Simulation summary

1. NbReS$_{4}$ (P$\bar{6}$m2): rVV10 volume 19.2 Å³ per atom
2. Ca6SnGeO2 (P4/mmm), +2.4% biaxial strain in the (001) plane: SevenNet-l3i5 (machine-learned potential) volume 22.7 Å³ per atom
3. fcc Sn: GFN1-xTB (tight binding) volume 20.1 Å³ per atom [measured: Sn (I41/amd): volume = 27.06 Å³/atom (298 K, diffraction)]
4. wurtzite GaP: r2SCAN meta-GGA volume 20.6 Å³ per atom [measured: GaP (F-43m): volume = 20.24 Å³/atom (diffraction)]